First-principles data

orthorhombic Ta2NbRu3GeSi2 in Amm2
functional: hybrid DFT (HSE06)
DOS within ~0.4 eV of EF: 0.410 states/eV per atom

hexagonal Nb2BGe in P63/mmc, neutral vacancy on the Ge sublattice, 32-atom cell
functional: SCAN
remark: doubtful
DOS within ~0.4 eV of EF: 0.505 states/eV per atom

trigonal Mg3Ru3Ga2B in P31m
functional: DFT-PBEsol
DOS within ~0.4 eV of EF: 0.542 states/eV per atom

monoclinic CaPt3P in Pm, neutral vacancy on the Pt sublattice (9-fold site), 30-atom cell
functional: HSEsol
DOS within ~0.4 eV of EF: 0.365 states/eV per atom

BaPt4Pd8 in C2/m
functional: DFT-PBEsol
DOS within ~0.4 eV of EF: 1.193 states/eV per atom

tetragonal Zr4N3 in I4/mmm, neutral interstitial C atom, 35-atom cell
functional: hybrid DFT (HSE06)
DOS within ~0.4 eV of EF: 0.321 states/eV per atom

tetragonal TiPt9Pd2 in P4/mmm, Ag substituting for Pd, 1 in 4
functional: HSEsol
DOS within ~0.4 eV of EF: 0.712 states/eV per atom

tetragonal NiIn6 in P4/mmm, Al substituting for In (site 3 of 3), 1 in 24
functional: r2SCAN+SOC
DOS within ~0.4 eV of EF: 0.477 states/eV per atom

orthorhombic Mo5RuPtAl in Pmm2, Pd substituting for Pt, 1 in 4
functional: DFT-PBEsol
DOS within ~0.4 eV of EF: 0.619 states/eV per atom

trigonal LaRhIn in P31m, neutral La-on-In antisite defect, 27-atom cell
functional: DFT-PBEsol
DOS within ~0.4 eV of EF: 0.723 states/eV per atom

triclinic Ta2Ru5Al3 in P-1, neutral Al-on-Ru antisite defect (site 2 of 3), 30-atom cell
functional: DFT (r2SCAN)
DOS within ~0.4 eV of EF: 0.309 states/eV per atom

Sc4Pt2AgCu in R-3m
functional: DFT-PBEsol
DOS within ~0.4 eV of EF: 0.713 states/eV per atom

kotulskite (PdTe)
functional: SG4
DOS within ~0.4 eV of EF: 0.484 states/eV per atom

tetragonal YPtAu2 in I-4m2, neutral vacancy on the Pt sublattice, 36-atom cell
functional: DFT-PBEsol
DOS within ~0.4 eV of EF: 0.341 states/eV per atom

AgCuO2 in P63/mmc, neutral Ag vacancy, 32-atom cell
functional: DFT-PBEsol
DOS within ~0.4 eV of EF: 0.649 states/eV per atom
degree of spin polarisation around EF: 16.77 %
M_tot per cell: 10.44 μB
maximum spin magnetic moment on a single atom: 0.625 μB

TiSnTaSe6 in P3m1, Al substituting for Sn, 1 in 4
functional: rVV10
DOS within ~0.4 eV of EF: 0.435 states/eV per atom

rhombohedral Pt4CuSe8 in R-3m, S substituting for Se (3-fold site), 1 in 16
functional: HSE03
DOS within ~0.4 eV of EF: 0.181 states/eV per atom

tetragonal SrNiGe3 in I4mm, Co substituting for Ni, 1 in 5
functional: HISS
DOS within ~0.4 eV of EF: 0.253 states/eV per atom

trigonal HfZr3Se6Te2 in P3m1, Sb substituting for Se (site 2 of 6), 1 in 24
functional: HSE06+D3(BJ)
DOS within ~0.4 eV of EF: 0.142 states/eV per atom

SrPdIn4 in P21/m, Au substituting for Pd, 1 in 4
functional: hybrid DFT (HSE06)
DOS within ~0.4 eV of EF: 0.316 states/eV per atom

trigonal MoN in P3m1, Ru substituting for Mo, 1 in 18
functional: hybrid DFT (HSE06)
DOS within ~0.4 eV of EF: 0.408 states/eV per atom

tetragonal Ta3Si2 in P4/mbm, Sn substituting for Si, 1 in 12
functional: r2SCAN+rVV10
DOS within ~0.4 eV of EF: 0.482 states/eV per atom

L12 Fe3Ga in Pm-3m
functional: HSE12
DOS within ~0.4 eV of EF: 0.369 states/eV per atom
degree of spin polarisation around EF: -41.28 %
maximum spin magnetic moment on a single atom: 2.890 μB
measured: Fe3Ga (Fm-3m): ordered moment 1.7 μB (for Fe)

tetragonal KTiF2Cl2 in P4/mmm, neutral interstitial K, 24-atom cell
functional: DFT (r2SCAN)
remark: doubtful: the cells may be in different spin or electronic states, so their differences needn't come from the stated change
DOS within ~0.4 eV of EF: 0.251 states/eV per atom